Compound & Space group & System & Method & Result & lab value \\
\hline
orthorhombic rhodium(III) oxide hydroxide & Pmn21 & nonmagnetic calculation & optB86b-vdW & mean atomic volume 8.3 A^3/atom & - \\
MgGaSbTe & R3m & - & r2SCAN+rVV10 & ΔEf -0.55 eV atom⁻¹ & - \\
hexagonal NbTi2B6 & P6/mmm & nonmagnetic calculation & r²SCAN & mean atomic volume 8.8 A^3/atom & - \\
orthorhombic Mn2Li4P3 & C222 & - & r²SCAN & magnetic moment 0.44 μ_B/atom & - \\
rhombohedral GaSiS & R-3m & - & optB86b-vdW & ΔEf -0.43 eV atom⁻¹ & - \\
orthorhombic MoTl3Cl5 & Aem2 & - & r2SCAN+U+rVV10 & mean atomic volume 29.0 A^3/atom & - \\
Cu5Si2S7 & C2 & - & GGA-PBE & ΔEf -0.34 eV atom⁻¹ & - \\
4H-gallium(II) selenide & - & - & HSE06+D3 & mean atomic volume 23.7 A^3/atom & volume 24.41 Å³/atom (diffraction) \\
BaCoSiO4 & P1 & - & PET-OMat, harmonic, on a structure that the potential relaxed and DFT didn't & lowest Γ-point optical phonon frequency from a machine-learned potential (negative if imaginary) 21 1/cm; highest Γ-point phonon frequency without LO-TO splitting (machine-learning potential) 940 1/cm; MLIP-predicted frequency of the softest cell-doubling mode (negative for an unstable mode) -41 1/cm; frequency of the most unstable phonon mode with a machine-learned interatomic potential (negative, or 0 if all modes are stable) -41 1/cm; maximum phonon frequency (machine-learning potential) 943 1/cm & - \\
orthorhombic BiSm2 & Pnma & - & GGA-PBEsol & ΔE(f → empty bands) in the Hubbard-I limit 5.4 eV & - \\
hexagonal potassium beryllium phosphate & P63 & - & GGA-PBE & mean atomic volume 12.8 A^3/atom & KBePO4 (Pna21): volume 12.51 Å³/atom (diffraction) \\
rhombohedral Pb3GeTe4 & R-3m & - & HSE & calculated smallest direct gap 1.03 eV & - \\
cubic platinum digermanide & Fm-3m & - & r²SCAN & bulk modulus 131 GPa & - \\
L12 GaPt3 & - & - & GGA-PBE & ΔEf -0.43 eV atom⁻¹ & formation enthalpy -165 kJ/mol (powder, direct synthesis calorimetry at 1373 K) \\
tetragonal Al5CuTi2 & P4/mmm & - & r²SCAN & ΔEf -0.44 eV atom⁻¹ & - \\
antifluorite Li2Se & Fm-3m & - & r²SCAN & density ρ 2.88 g/cc; energy above the lowest-energy combination of other phases -334 meV/atom; cohesive energy Ec 3.33 eV atom⁻¹ & density 2.91 g/cm³, cohesive energy 3.34 eV per atom (heats of formation) \\